Computed values

compound & symmetry & system & theory & remark & result & measured \\
\hline
Cs3Bi3Se5S & Cm & - & OFR2 & - & electron band mass 0.20 m0 & - \\
HfMoWC2 & R3m & - & SevenNet-0 (machine-learned potential) & - & formation enthalpy -0.30 eV atom⁻¹ & - \\
2H-SiC & - & - & SCAN & - & atomic volume 10.3 Å³/atom & volume = 10.34 Å³/atom (diffraction) \\
YZn$_3$Ga$_4$ & P4/mmm & - & DFT-LDA & doubtful: it includes the strain energy of another functional's geometry & formation enthalpy -0.20 eV atom⁻¹ & - \\
NbTa$_5$C$_6$ & P$\bar{3}$m1 & - & r2SCAN meta-GGA & - & e-ph resistivity at 300 K (I ∥ ab) 22.67 micro-ohm cm; phonon resistivity ρ$_{ph}$ parallel to c at T = 300 K 24.04 micro-ohm cm; electron-phonon coupling strength λ 0.983; electronic MFP λ$_e$ (T = 300 K) 3.414 nm & - \\
Ag$_5$Cu$_4$ & I4/mmm & - & HSE06 hybrid DFT & - & formation enthalpy 0.08 eV atom⁻¹ & - \\
CsTl$_2$BiF$_6$ & R3 & - & HSE06 hybrid DFT & doubtful: two programs disagree under PBEsol & cell parameter along the c axis 16.86 angstrom & - \\
Ru$_2$RhPt & P2/m & - & SevenNet-l3i5 (machine-learned potential) & - & formation enthalpy 0.07 eV atom⁻¹ & - \\
Cd$_2$STe & R$\bar{3}$m & at 2 GPa & r2SCAN+rVV10 & - & average DOS within approximately ±0.2 eV of the Fermi level 0.191 states/eV per atom; Fermi velocity averaged over the Fermi surface 4.884 10⁵ m/s & - \\
AgGaC$_4$P$_2$N$_2$ & Cmm2 & - & PET-OMAD-S (machine-learned potential) & - & lowest zone-center optical phonon frequency (negative if imaginary) 32.58 1/cm & - \\
Ru$_3$ZnGe$_2$ & P4/mmm & - & r2SCAN+SOC & - & average DOS within approximately ±0.4 eV of the Fermi level 0.625 states/eV per atom & - \\
LiRhF$_4$ & Cmmm & +2.4% uniaxial strain along [010] & Hartree-Fock+SOC & - & lowest zone-center optical phonon frequency (negative if imaginary) 83.47 1/cm & - \\
WMo$_2$Al & P4$_2$/mmc & - & HSE06 hybrid DFT & - & average DOS within approximately ±0.2 eV of the Fermi level 0.361 states/eV per atom & - \\
Rb$_3$Na$_2$I$_5$ & Immm & - & HSE06 hybrid DFT & - & calculated density 3.655 g cm⁻³; average nearest-neighbor distance 3.408 angstrom; cell parameter a 4.614 angstrom; cell parameter along the b axis 6.366 angstrom; cell parameter along the c axis 28.99 angstrom; mean separation ⟨d⟩ between sodium and its 5 closest neighbors 3.150 angstrom & - \\
NaZnCl3 & R-3 & - & PBEsol+U+SOC & - & electron band mass 0.39 m0 & - \\
InVO$_4$-I & - & - & SevenNet-l3i5 (machine-learned potential) & - & lowest zone-center optical phonon frequency (negative if imaginary) 39.82 1/cm & - \\